orthorhombic CaIrO3 [Cmcm, No. 63] by HSEsol => calculated E_gap 1.20 eV [experimental value: band gap 0.34 eV (post-perovskite, resistivity)]
cubic RbBH4 [F-43m, No. 216] by r2SCANh => calculated E_gap 7.21 eV